Simulation summary

Formula	Symmetry	System	Method	Result	measured
MgZr2N	P63/mmc	-	r2SCAN+rVV10	energy of formation -1.0 eV/atom	-
NiOsSi	F-43m	-	r²SCAN	density 11.33 g/cm³; energy above competing phases 205 meV/atom; cohesive energy 6.00 eV/atom; states at Fermi level 0.62 per eV per atom	-
Li3HoBr6	C2/m	-	r2SCAN+rVV10	density 4.36 g/cm³; energy above competing phases 4 meV/atom	-
NaZrAsSe	R3m	-	HSE	energy of formation -1.2 eV/atom	-
PdSi2S5	Amm2	-	optB86b-vdW	net moment 0.0 μB/atom	-
Ba2CoH5	I4mm	-	r²SCAN	largest atomic moment 0.54 μB; magnetisation 0.00 T; lead of parallel spins over the best other order -20 meV per magnetic atom	-
Ac3NiAs6	P21/m	-	r²SCAN	energy of formation -1.0 eV/atom	-
Cs2PbTe2	Cmc21	-	GGA-PBE	density 4.62 g/cm³; cohesive energy 2.66 eV/atom	-
tetragonal Fe2B	-	-	GGA-PBE	density 7.55 g/cm³; energy above competing phases -42 meV/atom; cohesive energy 5.67 eV/atom; states at Fermi level 0.75 per eV per atom	density 7.34 g/cm³ (tetragonal, theoretical density)
YZn3N3	P63/mmc	-	HSE	calculated band gap 1.8 eV	-
CeAgSb2	P4/nmm	-	GGA-PBE	largest atomic moment 0.72 μB; magnetisation 0.00 T; size of the spin polarisation at Fermi level 0.0 %; lead of parallel spins over the best other order -3 meV per magnetic atom	ordered moment 0.33 μB (tetragonal ZrCuSi2 type, for Ce, neutron powder diffraction), saturation moment per atom 0.1175 μB (tetragonal, single crystal, 2 K, magnetisation)
Cs3Sn2O3Br	P-3m1	-	r2SCAN+rVV10	volume 29 Å³/atom	-
BiSb	R3m	orbitals: Bi Sb	r2SCAN+D4	exfoliation energy 23.9 meV/Å²; share of Bi s at the top of a free layer's filled states 0.0 %; share of Bi p at the top of a free layer's filled states 45 %; share of Sb s at the top of a free layer's filled states 0.0 %; share of Sb p at the top of a free layer's filled states 53 %; share of Bi s at the bottom of a free layer's empty states 3 %	-
VNi5Be2	P4/mmm	-	r²SCAN	bulk modulus 213 GPa	-
o-Zr3N4	-	-	r²SCAN	net moment 0.0 μB/atom	-
Y2ZnFeO6	P21/c	-	r2SCAN+U	net moment 0.4 μB/atom	-